Calculated properties

formula; space group; experimental value; method; result
Ba3Mg3CuHg2; P-62m; -; PBEsol, quasi-harmonic to first order; "direction-averaged linear CTE at 300 K from PBEsol 24.4 ppm/K; average Grüneisen parameter at 300 K (PBEsol) 1.47; isochoric thermal pressure coefficient at 300 K calculated with the PBEsol functional 2.02 MPa/K"
Zr₂Co; I4/mcm; linear thermal expansion coefficient 10.3 10⁻⁶/K (303 to 573 K, high-temperature powder XRD); PBEsol, quasi-harmonic to first order; "direction-averaged linear CTE at 300 K from PBEsol 8.1 ppm/K; average linear thermal expansion coefficient from 300 to 1000 K calculated with PBEsol 8.4 ppm/K; average Grüneisen parameter at 300 K (PBEsol) 1.28; isochoric thermal pressure coefficient at 300 K calculated with the PBEsol functional 2.97 MPa/K"
Rh₃Pb₃Sn₄; Im3̄m; -; PBEsol, quasi-harmonic to first order; "direction-averaged linear CTE at 300 K from PBEsol 12.9 ppm/K; average linear thermal expansion coefficient from 300 to 1000 K calculated with PBEsol 13.3 ppm/K; average Grüneisen parameter at 300 K (PBEsol) 2.00; isochoric thermal pressure coefficient at 300 K calculated with the PBEsol functional 3.77 MPa/K"
PmErIn₂Te₄; R3̄m; -; PBEsol, quasi-harmonic to first order; "direction-averaged linear CTE at 300 K from PBEsol 20.3 ppm/K; average Grüneisen parameter at 300 K (PBEsol) 1.55"
niobium diantimonide; C2/m; -; PBEsol, quasi-harmonic to first order; "direction-averaged linear CTE at 300 K from PBEsol 7.9 ppm/K; average linear thermal expansion coefficient from 300 to 1000 K calculated with PBEsol 8.2 ppm/K; average Grüneisen parameter at 300 K (PBEsol) 1.40"
TaZn2; Fd-3m; -; PBEsol, quasi-harmonic to first order; "direction-averaged linear CTE at 300 K from PBEsol 10.7 ppm/K; average linear thermal expansion coefficient from 300 to 1000 K calculated with PBEsol 11.2 ppm/K; average Grüneisen parameter at 300 K (PBEsol) 1.96; isochoric thermal pressure coefficient at 300 K calculated with the PBEsol functional 5.41 MPa/K"
Zr3Ir3BeP2; P-62m; -; PBEsol, quasi-harmonic to first order; "direction-averaged linear CTE at 300 K from PBEsol 7.1 ppm/K; average linear thermal expansion coefficient from 300 to 1000 K calculated with PBEsol 7.7 ppm/K; average Grüneisen parameter at 300 K (PBEsol) 1.91"
YRhB₄; Cmmm; -; PBEsol, quasi-harmonic to first order; "direction-averaged linear CTE at 300 K from PBEsol 6.5 ppm/K; average linear thermal expansion coefficient from 300 to 1000 K calculated with PBEsol 8.3 ppm/K; average Grüneisen parameter at 300 K (PBEsol) 1.52; isochoric thermal pressure coefficient at 300 K calculated with the PBEsol functional 4.28 MPa/K"